Computed values

According to MACE-MPA-0 (machine-learned potential), ordered Mg₀.₇₅Cd₀.₁₂₅Zn₀.₁₂₅O in P2/m, no. 10 has an isotropic shear modulus μ (Hill approximation) of 82.72 GPa, a modulus of elasticity (Hill average) of 208.9 GPa and an isotropic Poisson ratio (VRH) of 0.263.
According to DFT (PBEsol), palladium zirconium silicide (Pd₄ZrSi) in P6̄, no. 174 has a mean density of states in a window of roughly ±0.4 eV centred on EF of 0.413 states/eV per atom.
According to PBE+D3, a neutral S monovacancy in ordered InSe₀.₇₅S₀.₂₅ in P3m1, no. 156 (supercell size: 32 atoms, reference: pure elements) (remark: doubtful: it includes the strain energy of another functional's geometry) has an energy of formation of 2.69 eV.
At the PET-OMAD-S (machine-learned potential) level, Be₅Hf intermetallic in P6/mmm, no. 191 shows an elastic modulus C44 of 149.5 GPa, an isotropic Poisson ratio (VRH) of 0.160, a polycrystalline longitudinal sound velocity of 6.451 km s⁻¹, an aggregate shear-wave velocity VS of 4.105 km s⁻¹ and an elastic Debye temperature θD of 622.5 K.
According to RPBE, a (101̄0)-oriented surface of AuCuSn₂ intermetallic in P3̄m1, no. 164 (11.0 Å slab) (remark: doubtful) has a mean density of states in a window of roughly ±0.2 eV centred on EF of 0.468 states/eV per atom.
At the SevenNet-l3i5 (machine-learned potential) level, Cs₂F₆Si in Fm3̄m, no. 225 shows an average volume per atom of 20.7 Å³ per atom. Experimentally, Cs2F6Si (Fm-3m) has a volume of 19.52 Å³/atom (diffraction).
At the DFT (PBE) level, a (001)-oriented anatase-type O₂Zr surface (13.3 Å slab) shows a conduction band minimum below the vacuum level of 2.76 eV. Experimentally, O2Zr (phase not stated) has an electron affinity of 2.07 eV.
According to SevenNet-l3i5 (machine-learned potential), a (112̄0)-oriented Ga₂NP surface in R3m, no. 160 (3.5 Å slab) has an E_surf of 0.27 J m-2.
According to DFT (PBE), a thin (111)-oriented layer of ZrIr₃ intermetallic (ca. 9 Å thick) has a mean density of states in a window of roughly ±0.2 eV centred on EF of 1.125 states/eV per atom.
At the r2SCAN meta-GGA level, a (110)-oriented surface of TiNbRu₂ intermetallic in P4/mmm, no. 123 (6.5 Å slab) (remark: doubtful) shows a mean density of states in a window of roughly ±0.2 eV centred on EF of 0.688 states/eV per atom.
At the DFT (PBE) level, niobium manganese germanide (NbMnGe₄) in C2/m, no. 12 shows a min. internuclear distance of 2.635 Å.
At the revTPSS level, a (010)-oriented surface of indium aluminum nitride (In₂AlN₃) in Imm2, no. 44 (10.2 Å slab) shows a calculated Eg^dir of 0.744 eV.
At the DFT (PBEsol) level, a (100)-oriented surface of nickel gallium arsenide (Ni₂GaAs) in Pmn2₁, no. 31 (3.5 Å slab) shows a calculated band gap of 0.00 eV.
At the DFT (PBE) level, an As atom occupying a P lattice site in ordered Ta₀.₅Nb₀.₅P in Imm2, no. 44 (As doping level: 25%) shows a lattice parameter a of 3.349 Å, a lattice constant b of 6.753 Å, a unit-cell edge length c of 5.799 Å, an average distance from the impurity site to the 6 nearest atoms of 2.590 Å and a volume change per atom of 2.574 %.
According to r2SCAN+D3(BJ), a sheet of β-GaSe in P63/mmc (2 layers) has a valence band maximum below the vacuum level of 5.74 eV. In experiments on GaSe (P-6m2), the ionisation energy is 5.4 eV (ultraviolet photoemission in ultrahigh vacuum).
According to PET-OMat-S (machine-learned potential), Ir₂Co₃ intermetallic in Immm, no. 71 has a bulk modulus B0 of 200 GPa.
At the r2SCAN meta-GGA level, a (100)-oriented rutile GeO₂ surface (11.2 Å slab) shows a conduction band minimum below the vacuum level of 6.51 eV.
At the DFT (PBE) level, a N atom occupying an O lattice site (next to 2 Hf and 1 Sn) in hafnium tin oxide (HfSnO₄) in Cmmm, no. 65 (1 out of 16) shows a total magnetization of the cell of 1 μ_B.
According to DFT (PBE), a (112̄0)-oriented ordered GaP₀.₅As₀.₅ surface in P3m1, no. 156 (7.9 Å slab) has a calculated Eg^dir of 1.761 eV. Experimentally, GaP0.5As0.5 (alloy, F-43m) has a smallest direct gap of 2.04 eV (polycrystal, 1e+17 carriers per cm³, 300 K, electroreflectance).
According to DFT (PBEsol), a (100)-oriented ordered CoGe₀.₄Si₀.₆ surface in C2/m, no. 12 (17.9 Å slab) has an E_surf of 0.79 J m-2.
According to AM05, a neutral Ti vacancy (site 1 of 2) in BaSrTi2O6 in Cm (30-atom cell) has a total magnetization of the cell of 3.999 μ_B and a maximum spin magnetic moment on a single atom of 0.634 μ_B.
According to DFT-LDA, indium phosphide (InP) in P4/nmm, no. 129 (remark: doubtful) has a N(EF) of 0.260 states/eV per atom.
According to r2SCAN meta-GGA, a (110)-oriented surface of aluminum nitride (AlN) in F4̄3m, no. 216 (15.5 Å slab) has an E_surf of 2.52 J m-2.
According to DFT (PBEsol), a neutral Co antisite on the Ta site in L12 Co₃Ta (32 atoms/cell) has an average outward displacement of the defect's nearest neighbors of -0.068 Å and a maximum atomic displacement in the host lattice of 0.068 Å.